First-principles data

| Crystal | Symmetry | System | Theory | Result | expt. |
|---|---|---|---|---|---|
| K2CuAlP2 | P42/m | temperature: 300, doping: 20 | a constant relaxation time in r2SCAN | Seebeck coefficient at 300 K and an electron concentration of 10²⁰ cm⁻³ in the constant relaxation time approximation -139 uV/K; constant-relaxation-time thermoelectric power for 10²⁰ holes/cm³ at 300 K 191 uV/K | - |
| YMnAsO | P4/nmm | transition: Néel | r2SCAN fit to orders | Curie-Weiss temperature from energy mapping -2414 K | - |
| CuSiB6 | Aea2 | - | HSEsol | theoretical minimum direct band gap 2.25 eV; crystallographic density D_x 3.73 g/cc | - |
| α-NaOH | - | - | GGA-PBE | enthalpy of formation -1.32 eV/atom | formation enthalpy -425.61 kJ/mol (298.15 K) |
| NaPF6 | P312 | - | r²SCAN | magnetic moment 0.00 μ_B/atom | - |
| Mo3S4 | Cm | - | r²SCAN | magnetic moment 0.00 μ_B/atom | - |
| Mn5O8 | C2/m | - | r2SCAN+U | average volume per atom 10.6 Å3/atom | volume 10.42 Å³/atom (diffraction) |
| Ta3Fe2Si3 | Cmcm | spin polarisation off | r²SCAN | enthalpy of formation -0.49 eV/atom | - |